{"formula": "GeAsSe", "case": "two-dimensional structure", "xc": "GLLB-SC", "calculated band gap [eV]": 3.02}
{"formula": "Re2SSe3", "sg": "P3m1", "xc": "r2SCAN", "density of states within about 0.2 eV of the Fermi level [states/eV per atom]": 0.693}
{"formula": "VW2MoSi8", "sg": "P2/m", "case": "(010) in-plane biaxial strain of +1%", "xc": "r2SCAN", "lattice constant a [Å]": 4.550, "lattice constant b [Å]": 4.494, "lattice constant c [Å]": 7.889, "density [g/cm³]": 7.609, "mean distance to the nearest neighbour [Å]": 2.581, "shortest distance from V to its first shell of neighbours [Å]": 2.584}
{"formula": "Ba2SnTiO6", "sg": "Pmm2", "case": "at the lattice parameters of Pb2SnTiO6", "xc": "revPBE", "calculated smallest direct gap [eV]": 2.765}
{"formula": "Li2TaNbO6", "sg": "R3", "case": "pressurized to 1.5 GPa", "xc": "MACE-MPA-0+D3(BJ) (machine-learned potential)", "volume [Å³ per atom]": 10.5}
{"formula": "SiTe2", "sg": "I-42d", "xc": "GLLB-SC", "hole mass (harmonic mean over directions) [m_e]": 0.394}
{"formula": "rhombohedral KNbO3", "sg": "R3m", "xc": "revPBE", "volume [Å³ per atom]": 13.9, "observed": "KNbO3 (P4mm): volume = 12.98 Å³/atom (diffraction)"}
{"formula": "Cs4K2Mn2O5", "sg": "C2/m", "xc": "r2SCAN", "magnetic moment [μB per atom]": 0.00}